DFT results

According to HISS, BaPtGaSn2 intermetallic (space group #107) has a computed band-gap energy of 0.00 eV.

At the sX-LDA level, AlB2-type TiB2 (space group P6/mmm) shows a computed band-gap energy of 0.00 eV. In experiments on it, the band gap is 0 eV (a metal, no gap).

At the AK13 level, K2CaH3F (space group #71) (+1% (001) biaxial strain, out-of-plane dimension fixed) shows a computed band-gap energy of 6.16 eV.

According to HSE06, Na3WO3F3 (space group R3) (+2.4% uniaxial strain along [0001], other dimensions held) has a computed band-gap energy of 6.17 eV.

At the r2SCAN+D3(BJ)-ATM level, strontium chloride (SrCl4) (space group #2) shows a computed band-gap energy of 3.06 eV.

At the HISS level, Sc3Ru2Tl (space group P4/mmm) shows a computed band-gap energy of 0.00 eV.

At the PBEsol level, 8H-SiC (space group #186) (+3% axial strain in the [0001] direction) shows a computed band-gap energy of 1.53 eV. In the lab, unstrained SiC (8H, P63mc) shows a band gap of 2.86 eV (indirect, exciton gap).

According to r2SCAN50, LiAgZnGeTe4 (space group #82) has a computed band-gap energy of 2.96 eV.

At the DD-r2SCANH level, yttrium aluminum oxide (YAlO3) (space group #156) shows a computed band-gap energy of 5.63 eV.

According to HSE06, CoNi3 intermetallic (space group #139) (remark: doubtful: the cell isn't fully relaxed) has a computed band-gap energy of 0.00 eV.

At the CAM-B3LYP+SOC level, Cd2HgZnS3Se (space group #6) shows a computed band-gap energy of 4.00 eV.

At the HSE06 level, SrPdZnGa2 intermetallic (space group #119) shows a computed band-gap energy of 0.00 eV.

According to r2SCAN0, Cu2CdGeSSe3 (space group #8) (at a pressure of 2 GPa) has a computed band-gap energy of 2.14 eV.

According to PBEsol+D3(BJ), cubic BAs has a computed band-gap energy of 1.06 eV. In experiments on BAs (F-43m), the band gap is 1.82 eV (cubic (zinc blende), single crystal, 300 K, UV-visible absorption).

According to r2SCAN0, MgHg2ZnTe4 (space group P3m1) has a computed band-gap energy of 1.75 eV.

At the HSE06 level, Ir3In intermetallic (space group #221) (at the lattice parameters of Pt3In) shows a computed band-gap energy of 0.00 eV.

At the HSE06 level, Pb2Zn2BiSbF2 (space group #99) shows a computed band-gap energy of 0.00 eV.

According to B3LYP, magnesium platinum oxide (MgPtO3) (space group #63) has a computed band-gap energy of 3.58 eV.

According to PBEsol+D3(BJ), MgHgSnPbP4 (space group #82) has a computed band-gap energy of 0.16 eV.

At the HSE06 level, LaScNi2 (space group Amm2) shows a computed band-gap energy of 0.00 eV.

At the HSE06 level, palladium nickel antimonide (PdNiSb) (space group #216) shows a computed band-gap energy of 0.00 eV.

At the PBEsol0 level, nickel chromium fluoride (NiCrF6) (space group #148) shows a computed band-gap energy of 3.32 eV.

According to WC+SOC, Sc2Te (space group P4/nmm) has a computed band-gap energy of 0.00 eV.

At the HSE06 level, SrRuO3 (space group I4/mcm) (+1% biaxial strain in the (110) plane, other dimensions held) shows a computed band-gap energy of 0.00 eV. Experiment gives unstrained SrRuO3 (Pnma) a band gap of 0 eV (a metal, no gap).

At the HSE06 level, B1 InN (+3% strain along [110], no Poisson relaxation) shows a computed band-gap energy of 0.74 eV. Experimentally, InN (phase not stated) has a band gap of 0.7 eV (298 K, low doping, approximate).

At the HISS level, NbMnFeSn intermetallic (space group #216) shows a computed band-gap energy of 1.46 eV.

According to HSE06, K2CdSiTe4 (space group #121) has a computed band-gap energy of 1.83 eV.

At the HSE06 level, Ge5Si7 (space group #156) (at the lattice parameters of Sn5Si7) shows a computed band-gap energy of 0.39 eV.

At the HSE06 level, zinc gallium oxide (ZnGa2O4) (space group #74) shows a computed band-gap energy of 3.37 eV.

At the HSE06 level, Cs2KTl3I6 (space group Cm) shows a computed band-gap energy of 3.67 eV.

At the PBEsol0 level, GaAlAsSb (space group #160) (under +3% shear between [11-20] and [0001]) shows a computed band-gap energy of 1.09 eV.

According to HSE06, Nb3Ru4Al intermetallic (space group #139) has a computed band-gap energy of 0.00 eV.